non-SCC DFTB+LJ (tight binding) gives C<sub>20</sub>H<sub>14</sub>N<sub>2</sub> (space group P-1, No. 2) (at 2 GPa) (remark: doubtful) a CBM effective mass of 7.43 m_0.
SOGGA predicts that VRe (space group Imma, No. 74) has a calculated bandgap energy of 0.00 eV.
r2SCAN gives ordered In<sub>0.2</sub>Ga<sub>0.2</sub>Al<sub>0.6</sub>Sb (space group R3m, No. 160) (R3m order with 21% unlike pairs) an E<sub>form</sub> of -0.23 eV atom⁻¹.
SG4 predicts that ordered AlGeTe<sub>0.5</sub>Se<sub>0.5</sub> (space group P2/m, No. 10) (remark: doubtful: it includes the strain energy of another functional's geometry) has an E<sub>form</sub> of -0.30 eV atom⁻¹.
PBEsol gives RhNi4 (space group I4/mmm) (-2% biaxial strain in the (001) plane) a magnetic moment per atom of 0.64 μB/atom.
r²SCAN+D3(BJ)-ATM+SOC predicts that Zr6GaP2 (space group P-62m) has a volume of 19.2 A^3/atom.
HSE06 gives Ti<sub>6</sub>NiAl (space group Pm-3, No. 200) (-0.5% biaxial strain in the (001) plane) a volume of 15.6 A^3/atom.
PBEsol gives CaGe<sub>2</sub>S<sub>3</sub> (space group I4/mmm, No. 139) a CBM effective mass of 0.13 m_0.
rev-vdW-DF2 predicts that L10 AuCu (space group P4/mmm) has a volume of 14.8 A^3/atom. Measurements on it find a volume of 14.39 Å³/atom (diffraction).
PBEsol gives α-NiMoO4 (space group C2/m) (+0.8% biaxial strain in the (100) plane) a magnetic moment per atom of 0.33 μB/atom.
HSE06 gives SrSiOSe<sub>2</sub> (space group P2<sub>1</sub>2<sub>1</sub>2<sub>1</sub>, No. 19) a calculated direct gap E<sub>g</sub>,dir of 4.379 eV, an arithmetic mean of the Voigt and Reuss shear moduli of 20.47 GPa, an E<sub>Hill</sub> of 47.54 GPa, a ν (Hill average) of 0.161, a polycrystalline longitudinal elastic wave velocity v<sub>l</sub> of 3.568 km/s and an isotropic aggregate V<sub>S</sub> of 2.267 km/s.
WC predicts that YPd (space group Pm-3m) (remark: doubtful: it includes the strain energy of another functional's geometry) has an E<sub>form</sub> of -0.86 eV atom⁻¹. When YPd (phase not stated) is measured, the formation enthalpy is -190 kJ/mol (298 K, high temperature calorimetry).